1. CuPt-ordered Ga2PAs: HSE06@PBE calculated VBM–CBM gap 1.5 eV [experimental value: Ga2PAs (alloy, F-43m): band gap = 2.0 eV (300 K)]
2. Li4SiO4 in Cmcm: DFT-HSE06 calculated VBM–CBM gap 7.3 eV
3. Zn6Te2S3Se in Pmm2: DFT-PBEsol calculated VBM–CBM gap 1.1 eV
4. zinc-blende InP(1 1 0) surface, 8.4-Å-thick slab: revTPSS calculated VBM–CBM gap 1.3 eV [experimental value: bulk InP (F-43m): band gap = 1.34 eV (298 K)]
5. α-GeSe, two-dimensional (2D) nanosheet, 4L: PBE0@PBE calculated VBM–CBM gap 2.0 eV [experimental value: GeSe (Pnma): band gap = 1.26 eV (nanostructure, 4 layers, diffuse reflectance)]
6. In3GaP2As2 in Pm: DFT-PBEsol calculated VBM–CBM gap 0.0 eV
7. anatase-type ZrO2(1 1 0) surface in I4_1/amd, 7.1-Å-thick slab: HSE06@PBE calculated VBM–CBM gap 5.2 eV [experimental value: bulk ZrO2 (phase not stated): band gap = 5.8 eV (indirect)]
8. ZrTiSi2 in Pmn21, (100) surface, 5.6 Å film: WC calculated VBM–CBM gap 0.0 eV
9. BiSbTe3 in P2_1/m: PBE+D3(BJ) (remark: doubtful: the gap is so narrow that the bands may be crossed or inverted) calculated VBM–CBM gap 0.1 eV
10. Ga3AlN4(11-20) surface in P3m1, 4.8-Å-thick slab: HSE06@PBE calculated VBM–CBM gap 2.5 eV [experimental value: Ga3AlN4 (alloy, P63mc): band gap = 3.95 eV (film, 106 nm, 300 K, spectroscopic ellipsometry)]
11. WS2 in P6_3/mmc: PBE+D3(BJ) calculated VBM–CBM gap 0.9 eV [experimental value: band gap = 1.4 eV (layered van der Waals crystal, 300 K, ionic liquid-gated ambipolar transistor transfer curves)]
12. wurtzite GaAs in P63mc: DFT-HSE06 calculated VBM–CBM gap 1.3 eV [experimental value: GaAs (phase not stated): band gap = 1.43 eV (near room temperature)]
13. WSeTe in Pm, two-dimensional (2D) nanosheet, 2L: HSE06@PBE calculated VBM–CBM gap 1.6 eV
14. In2Te5 in I4/m: DFT-HSE06 calculated VBM–CBM gap 1.4 eV
15. Si in C2/m: GFN1-xTB (tight binding) calculated VBM–CBM gap 0.4 eV [experimental value: Si (Fd-3m): band gap = 1.1 eV (bulk)]
16. Al8P4Sb3As in R3m: PBE0@PBE calculated VBM–CBM gap 1.8 eV
17. TaNbC in P3m1: DFT-PBEsol calculated VBM–CBM gap 0.0 eV
18. orthorhombic tridymite (SiO2) in C222_1, (1 1 0) surface, 4.4-Å-thick slab: DFT-HSE06 calculated VBM–CBM gap 7.3 eV [experimental value: bulk SiO2 (α-quartz, P3121): band gap = 8.9 eV]
19. MgLa2O4 in I4/mmm: PBE+D3+U calculated VBM–CBM gap 2.5 eV
20. CdCl2-type CoCl2 in R-3m, two-dimensional (2D) nanosheet, 1L nanosheet: PBEsol0 calculated VBM–CBM gap 4.9 eV [experimental value: CoCl2 (R-3m): band gap = 3.9 eV (film, 1 layer, scanning tunnelling spectroscopy at low temperature)]
21. Sb2Se2Te in R3m, sheet, 2 layers: r2SCAN+D3(BJ) calculated VBM–CBM gap 0.5 eV
22. Zn3SSe2(11-20) surface in P3m1, 6.0-Å-thick slab: HSE06@PBE calculated VBM–CBM gap 3.1 eV
23. AgTlTe(0 1 0) surface in Pnma, 7.4-Å-thick slab: DFT-PBE calculated VBM–CBM gap 0.9 eV
24. La2Si3N4O3 in P-421m, (100) surface, 11.7 Å film: DFT-r2SCAN calculated VBM–CBM gap 2.3 eV
25. Mg2Cd4ZnHgTe8 in Imm2: PBE0@PBE calculated VBM–CBM gap 2.0 eV
26. chalcopyrite AgAlSe2(1 1 0) surface, 8.4-Å-thick slab: DFT-PBEsol calculated VBM–CBM gap 1.7 eV [experimental value: bulk AgAlSe2 (chalcopyrite, I-42d): band gap = 2.55 eV]
27. Sr2MgB2S6(1 0 0) surface in C2/m, 14.5-Å-thick slab: DFT-PBEsol calculated VBM–CBM gap 1.5 eV
28. hexagonal ZnIn2S4 in P6_3mc, two-dimensional (2D) nanosheet, 2L: PBEsol0 calculated VBM–CBM gap 0.0 eV [experimental value: ZnIn2S4 (hexagonal layered, P63mc): optical gap = 2.98 eV (few layers, 2 layers, optical absorption)]
29. kesterite-type Cu2ZnSnS4: MS2 calculated VBM–CBM gap 0.3 eV
30. Ga4AlAs5 in Cm: PBE0@PBE calculated VBM–CBM gap 1.7 eV [experimental value: Al0.2Ga0.8As (alloy, F-43m): band gap = 1.76 eV (film, low temperature, -400 mV bias, photocurrent onset)]
31. W2MoSi6(0 0 1) surface in Immm, 19.4-Å-thick slab: DFT-PBE calculated VBM–CBM gap 0.0 eV
32. Ge2SeTe in Cm: HSE06@PBE calculated VBM–CBM gap 0.8 eV